Task: estimate the r2SCAN+D3(BJ) result for W<sub>2</sub>MoS<sub>6</sub> (P3m1) ((0001)-plane biaxial strain: +1.5%).
Answer: relative change in the (0001) interplanar spacing -0.768 %

Task: estimate the rigid-ion Morse (force field) result for ScAlO3 (R32) (-1.5% biaxial strain in the (10-10) plane).
Answer: strain energy 5.699 meV atom⁻¹ and mean biaxial stress (tension positive) -6.120 GPa

Task: estimate the GGA-PBEsol result for wurtzite HgSe (P6<sub>3</sub>mc).
Answer: mean atomic volume 29.1 Å3/atom
Experiment gives HgSe (F-43m) a volume of 28.07 Å³/atom (diffraction).

Task: estimate the GGA-PBE result for WCoSi<sub>4</sub> (P4/mmm).
Answer: lowest q = 0 optical phonon frequency ν<sub>opt</sub> (minus sign if imaginary) 154.3 cm^-1